{"formula": "RbLi2InCl6", "sg": "No. 148", "xc": "PBEsol", "E_f [eV atom⁻¹]": -1.66}
{"formula": "Ti2CSb(11-20) surface", "sg": "No. 166", "case": "8.0 Å thick", "xc": "PBEsol", "DOS within ~0.2 eV of EF [states/eV per atom]": 0.823}
{"formula": "AgNCO", "sg": "No. 11", "case": "W atom occupying an Ag lattice site, 1 in every 8 substituted", "xc": "rVV10", "ΔE_sub [eV]": 4.22}
{"formula": "Y6ZnGeN8", "sg": "No. 111", "case": "neutral Zn on the Y site (site 3 of 3), 32-atom simulation cell", "xc": "PBEsol", "net spin magnetic moment per cell [μ_B]": 1, "largest single-site spin moment (m_max) [μ_B]": 0.162}
{"formula": "BaS3", "sg": "No. 41", "xc": "PBEsol", "average volume per atom [Å³ per atom]": 27.0, "experiment": "BaS3 (P21212): volume = 24.16 Å³/atom (diffraction)"}
{"formula": "V6FeIr", "sg": "No. 200", "case": "neutral Fe on the vanadium site, pure-element reservoirs, 32-atom supercell", "xc": "PBEsol", "defect formation enthalpy ΔHf [eV]": 0.41}
{"formula": "marcasite FeS2", "sg": "No. 58", "case": "neutral vacancy on the Fe sublattice, supercell size: 24 atoms, chemical potential limit: Fe-rich", "xc": "r2SCAN", "defect formation enthalpy ΔHf [eV]": 2.88}
{"formula": "BSe", "sg": "No. 160", "xc": "HSE06+D3", "average volume per atom [Å³ per atom]": 16.4}
{"formula": "Mg3CdZn2O6", "sg": "No. 21", "case": "neutral interstitial F, 24-atom simulation cell", "xc": "mTASK", "calculated largest eigenvalue gap in the neighborhood of the Fermi level [eV]": 3.294, "calculated energy separation between the highest filled and lowest empty states [eV]": 0.000}
{"formula": "HfTiS4", "case": "Ta substituting for Hf in a sheet, 1 in 6", "xc": "r2SCAN", "remark": "doubtful", "work function [eV]": 5.52}
{"formula": "RuCoNiAl", "sg": "I-4m2", "case": "neutral B interstitial, 32-atom cell", "xc": "r2SCAN", "DOS within ~0.4 eV of EF [states/eV per atom]": 0.686, "spin polarisation of the electronic states near the Fermi level [%]": -38.74, "net spin magnetic moment per cell [μ_B]": 27.26, "largest single-site spin moment (m_max) [μ_B]": 1.959}
{"formula": "Ti2GeN", "sg": "No. 166", "xc": "HSE06", "calculated bandgap energy [eV]": 0.00}
{"formula": "Mg2HgSe3(010) surface", "sg": "No. 9", "case": "12.7 Å thick", "xc": "HSE06", "conduction band minimum below the vacuum level [eV]": 4.08}
{"formula": "CdGeO3 perovskite", "sg": "Pnma", "case": "(001) surface, 10.5 Å film", "xc": "MACE-MPA-0 (machine-learned potential)", "E_surf [J m⁻²]": 0.73}
{"formula": "Fe14AlSi", "sg": "No. 123", "case": "neutral vacancy on the Fe sublattice (site 4 of 5), pure-element reservoirs, 32-atom supercell", "xc": "PBEsol", "defect formation enthalpy ΔHf [eV]": 2.36}
{"formula": "Sc3InN4(001) surface", "sg": "No. 59", "case": "12.7 Å thick", "xc": "r2SCAN", "VBM depth below vacuum [eV]": 4.51}
{"formula": "CaSc2O4", "sg": "Cmcm", "xc": "r2SCAN+rVV10", "remark": "doubtful: it includes the strain energy of another functional's geometry", "E_f [eV atom⁻¹]": -3.75}
{"formula": "La3Ga2Ge4(001) surface", "sg": "No. 12", "case": "8.5 Å thick", "xc": "HISS", "calculated bandgap energy [eV]": 0.00}
{"formula": "wolframite-type MgWO4", "sg": "No. 13", "case": "Au atom occupying a Mg lattice site, 1 in every 4 substituted", "xc": "vdW-DF2", "remark": "doubtful: it includes the strain energy of another functional's geometry", "ΔE_sub [eV]": 8.12}
{"formula": "RbO2", "case": "thin (100)-oriented layer, thickness ≈ 10 Å, Ba substituted for the outermost Rb", "xc": "PBEsol", "work function [eV]": 3.63}
{"formula": "Sn4S5SeTe2", "sg": "Pm", "case": "Br substituting for S (site 5 of 5), 1 in 10", "xc": "PET-MAD-S 1.6 (machine-learned potential)", "remark": "doubtful: it includes the strain energy of another functional's geometry", "ΔE_sub [eV]": -0.27}
{"formula": "KIrSe2(11-20) surface", "sg": "No. 166", "case": "11.6 Å thick", "xc": "PBEsol", "conduction band minimum below the vacuum level [eV]": 3.30}
{"formula": "TiCu2Al", "sg": "P4mm", "xc": "SOGGA", "DOS within ~0.4 eV of EF [states/eV per atom]": 0.465}
{"formula": "La4Ni3PtSn2", "sg": "Cm", "xc": "r2SCAN", "E_f [eV atom⁻¹]": -0.71}